First-principles data

r2SCAN+rVV10 gives Ag3Ga2P3 [P1] an energy above competing phases of 61 meV/atom and a states at Fermi level of 0.10 per eV per atom.
r2SCAN+U gives CaAg2VO4 [P-1, No. 2] a volume of 14.6 Å³/atom.
DFT (r2SCAN) predicts that NaFeAlH6 [F-43m, No. 216] has a density of 2.46 g/cm³, an energy above competing phases of 213 meV/atom and a cohesive energy of 2.59 eV/atom.
DFT (r2SCAN) gives ZnAl2Se4 [P-42m, No. 111] a formation energy of -0.72 eV/atom.
hybrid DFT (HSE06) predicts that NiAlO2 [C2/m] has a largest atomic moment of 0.98 μB and a magnetisation of 0.00 T.
r2SCAN+rVV10 gives B3AsO6 [R3, No. 146] a formation energy of -2.24 eV/atom.
DFT (r2SCAN) gives K2CuMn2(SeH)Se3 [Aem2] a density of 4.03 g/cm³, an energy above competing phases of 45 meV/atom and a cohesive energy of 3.33 eV/atom.
DFT (r2SCAN) predicts that AlF3 [P4_2/mnm, No. 136] has a formation energy of -3.81 eV/atom. Experiment gives AlF3 (hexagonal, R-3c) a formation enthalpy of -3.8972 eV/atom (298 K).
r2SCAN+U predicts that Cu15Fe3Sc16Ti2O37N2 [P-62m] has a gain of a non-collinear order over the lowest collinear one of 32.8 meV per magnetic atom, a gain of a non-collinear order with the crystal held of 39.9 meV per magnetic atom, a gain of a non-coplanar order over the lowest flat or collinear one of 0.0 meV per magnetic atom, a gain of the lowest order found, collinear or not, over the try's own of 32.8 meV per magnetic atom, an angle between the nearest spins that lie on no one line of 120 ° and a net moment per magnetic atom with spins free to turn of 0.00 μB.
DFT (r2SCAN) gives ZrCo2Ag [P3, No. 143] (remark: the magnetic order is undecided) a net magnetic moment of 0.24 μB/atom.
AFQMC on cohesion (with the RPA's size correction) predicts that chalcopyrite ZnSnP2 [I-42d] has a cohesive energy by AFQMC of 3.22 eV per atom and a share of the cohesive energy that comes from correlation of 53 %.
DFT (r2SCAN) predicts that Cu2VO5 [C2/m, No. 12] has a volume of 12.3 Å³/atom.
DFT (r2SCAN) predicts that Fe4In4Th8As3PO20 [P4mm] has a density of 7.87 g/cm³, an energy above competing phases of 117 meV/atom, a cohesive energy of 6.41 eV/atom and a states at Fermi level of 0.11 per eV per atom.
DFT (r2SCAN) gives Na4SnO4 [P-42_1c, No. 114] a formation energy of -1.68 eV/atom.
DFT (r2SCAN) gives the (111) Ni9Sn surface [P4/m, No. 83] a work function of 4.39 eV.
r2SCAN+U predicts that BeMo2O4 [Fd-3m, No. 227] has a net magnetic moment of 0.86 μB/atom.
r2SCAN+rVV10 predicts that vacancy-ordered double perovskite Cs2PtI6 has a bulk modulus of 15 GPa.
DFT (r2SCAN) predicts that RbNbO3 [P63/mmc] has a density of 5.05 g/cm³ and a cohesive energy of 5.78 eV/atom.
DFT (r2SCAN) gives Ga5Ge3 [P6/mmm, No. 191] a net magnetic moment of 0.00 μB/atom.
hybrid DFT (HSE06) gives Mn2CrS3 [Ibam, No. 72] a theoretical band gap of 2.92 eV.
r2SCAN+U gives Ni5SnF12 [I41md] a formation energy of -2.25 eV/atom.
DFT (r2SCAN) predicts that V2AuGe [P4, No. 75] has a volume of 15.2 Å³/atom.
r2SCAN+U gives O1-CoO2 [P-3m1] a volume of 10.5 Å³/atom. In the lab, CoO2 (Cm) shows a volume of 10.12 Å³/atom (diffraction).
DFT (r2SCAN) gives the (100) surface of SnNbO3F [Pna21] a surface energy of 0.46 J/m2.